Calculated properties

With PBEsol, we obtain for Cu5Rh in No. 65 a formation energy per atom of 0.0 eV per atom.
Calculations on Cu3Pt in No. 65 with HISS yield a calculated bandgap energy of 0.0 eV. In experiments on Cu3Pt (disordered fcc (A1), Fm-3m), the band gap is 0 eV (metallic, no gap).
Calculations on Hg3STe2 in No. 5 with r2SCAN yield a conduction-band effective mass of 0.34 mₑ.
Calculations on ZnHgSTe in No. 24 (+0.75% uniaxial deformation along [001]) with PET-MAD-S 1.6+D3(BJ) (machine-learned potential) yield a volume per atom of 26 A^3/atom.
With PET-OMat-S (machine-learned potential), we obtain for SnGe2SiSe8 in No. 81 a lowest q = 0 optical phonon frequency ν_opt (minus sign if imaginary) of 29.17 1/cm, an average lattice thermal conductivity at room temperature of 1.348 W/(m K), a lattice thermal conductivity κ⊥ (normal to c) at room temperature of 1.374 W/(m K), a lattice thermal conductivity κL along c at room temperature of 1.296 W/(m K) and a directionally averaged lattice thermal conductivity at room temperature without isotope scattering of 1.365 W/(m K).
Calculations on Ni2LaSi in No. 59 with r2SCAN+rVV10 yield a volume per atom of 17 A^3/atom. Experiment gives Ni2LaSi (R-3m) a volume of 17.63 Å³/atom (293 K, diffraction).
With PET-OMAD-S (machine-learned potential), we obtain for B4P2BiSb in No. 115 a lowest q = 0 optical phonon frequency ν_opt (minus sign if imaginary) of 82.39 1/cm.
With MACE-MPA-0 (machine-learned potential), we obtain for Ca2Co3Zn in R-3m a Hill-averaged shear modulus GH of 35.29 GPa, a Young's modulus (Voigt–Reuss–Hill average) of 91.92 GPa, an elastic stiffness constant C11 of 140.6 GPa, an elastic stiffness constant C12 of 70.79 GPa, an elastic stiffness constant C13 of 40.29 GPa and an elastic stiffness constant C33 of 121.6 GPa.